r²SCAN predicts that MgLi6Zn (P4/mmm) has a DOS within ~0.2 eV of E_F of 0.403 states/eV per atom. PBE0@PBE gives a 2D form of tungsten ditelluride an ionization potential of 5.23 eV. mBJ gives ordered Ge1.5Si1.5N4 (Pm, No. 6) a conduction-band effective mass of 0.40 mₑ. revTPSS predicts that ordered Ta0.75Nb0.25C (Cmmm, No. 65) ([010] axis strained uniaxially by -3%) has a DOS within ~0.2 eV of E_F of 0.324 states/eV per atom. LDA gives ZrIr4Hg (F-43m) (on the lattice of ZrIr4In) a DOS within ~0.2 eV of E_F of 0.889 states/eV per atom. LDA predicts that YTiO3 (Pm-3m, No. 221) has a lowest Γ-point phonon frequency excluding acoustic modes (imaginary reported as negative) of -112.8 cm-1. PBEsol predicts that PdAu (R-3m, No. 166) (biaxial ε_∥ = -0.5%, (0001) plane) (remark: without LO-TO splitting) has an ω_max(Γ) of 199 cm-1. PET-OMat-S (machine-learned potential) predicts that Sr2ZrTiO6 (I4/m, No. 87) (biaxial ε_∥ = -1.5%, (110) plane) has an E_strained − E_unstrained of 6.645 meV atom⁻¹ and a ⟨σ_∥⟩ (tension positive) of -5.506 GPa. PET-OMat-S (machine-learned potential) gives Cs2PbZnBr6 (Pmm2, No. 25) (under 3 GPa) an atomic volume of 34.0 Å^3/atom. PBE+D3(BJ) predicts that Ti2CO2 (I-4m2, No. 119) (biaxial ε_∥ = -1.2%, (110) plane) has an a-axis length of 3.271 Å, a c-axis length of 11.57 Å, a crystal density of 3.751 g/cm³, an average nearest-neighbor distance of 1.879 Å, a shortest center-to-vertex distance in the Ti coordination polyhedron of 1.839 Å and a longest Ti–neighbour distance in the first coordination sphere of 2.038 Å. PBE predicts that SnSi5C6 (P3m1, No. 156) ([0001] axis strained uniaxially by -1%) has a mean transverse normal strain of 0.111 %. r²SCAN+rVV10 predicts that BiI3-type ferric chloride (remark: doubtful) has a conduction-band effective mass of 4.05 mₑ. PBE gives PtCoNi6 (P4/mmm, No. 123) a DOS within ~0.2 eV of E_F of 1.481 states/eV per atom, a spin polarization near the Fermi level of -72.76 % and a maximum local spin moment of 1.872 μB. revPBE gives ZrMoH (Amm2) an enthalpy of formation of -0.04 eV/atom. PBE gives HfCoNiSi2 (F222, No. 22) (I-4m2-type ordering) a net magnetization of 0.15 μ_B/atom. LDA gives GaGeSbSe4 (I-4m2, No. 119) (under 1.5 GPa) a DOS within ~0.2 eV of E_F of 0.305 states/eV per atom. rev-vdW-DF2 gives nickel iodide (R-3m, No. 166) (under 3 GPa) a net magnetization of 0.54 μ_B/atom. PBE+D3(BJ) predicts that WMoSe2Te2 (P-6m2, No. 187) (biaxial ε_∥ = +0.75%, (0001) plane) has an E_strained − E_unstrained of 1.368 meV atom⁻¹ and a ⟨σ_∥⟩ (tension positive) of 1.399 GPa. PBEsol gives ScCu2InO4 (C2/m, No. 12) a Hill shear modulus of 38.40 GPa, an isotropic Young's modulus in the Voigt–Reuss–Hill (VRH) scheme of 105.5 GPa, a Voigt-Reuss-Hill Poisson ratio ν_VRH of 0.374, a speed of sound (longitudinal, polycrystalline) of 5.874 km s⁻¹ and a transverse sound velocity v_t of the polycrystalline aggregate of 2.637 km s⁻¹. r²SCAN gives NaCl-type copper(I) chloride (remark: doubtful: it includes the strain energy of another functional's geometry) an energy relative to wurtzite of 111.9 meV atom⁻¹. PBE predicts that Pd8In3Sn (P-6m2, No. 187) (under 4 GPa) has an atomic volume of 16.7 Å^3/atom. PBE+D3 predicts that ordered Ga0.5Al0.5P (P3m1, No. 156) has an atomic volume of 20.6 Å^3/atom. rSCAN predicts that CSi2O6 (C222, No. 21) has an atomic volume of 11.5 Å^3/atom. PBE gives Bi2FeAlO6 (R3, No. 146) a maximum local spin moment of 4.147 μB. PW91 predicts that BaCu2PI (I4mm) (remark: doubtful: it includes the strain energy of another functional's geometry) has an enthalpy of formation of -0.71 eV/atom. PET-OMat-S (machine-learned potential) gives MnCrTi2O6 (R3, No. 146) (remark: not the ground state; without LO-TO splitting) an ω_max(Γ) of 649 cm-1. LDA (VWN) gives perovskite europium titanate (Pm-3m, No. 221) (remark: doubtful) a DOS within ~0.2 eV of E_F of 0.794 states/eV per atom and a spin polarization near the Fermi level of 73.80 %. rSCAN predicts that Ge2N2O (Cmc21, No. 36) has a calculated E_g (direct) of 3.119 eV. SevenNet-l3i5 (machine-learned potential) predicts that Al4P2AsSb (Pmm2, No. 25) ([010] axis strained uniaxially by -2%) (remark: without LO-TO splitting) has an ω_max(Γ) of 385 cm-1. LDA gives Ba2TiVO6 (P4/mmm, No. 123) a DOS within ~0.2 eV of E_F of 0.264 states/eV per atom, a spin polarization near the Fermi level of 36.12 % and a maximum local spin moment of 0.550 μB. PW91 gives hafnium diboride (P6/mmm, No. 191) (at the lattice parameters of NbB2) a DOS within ~0.2 eV of E_F of 0.100 states/eV per atom. PET-OMat-S (machine-learned potential) predicts that forsterite (Mg2SiO4) (Pnma) has an atomic volume of 10.7 Å^3/atom. Experiment gives Mg2SiO4 (Pnma) a volume of 10.37 Å³/atom (diffraction).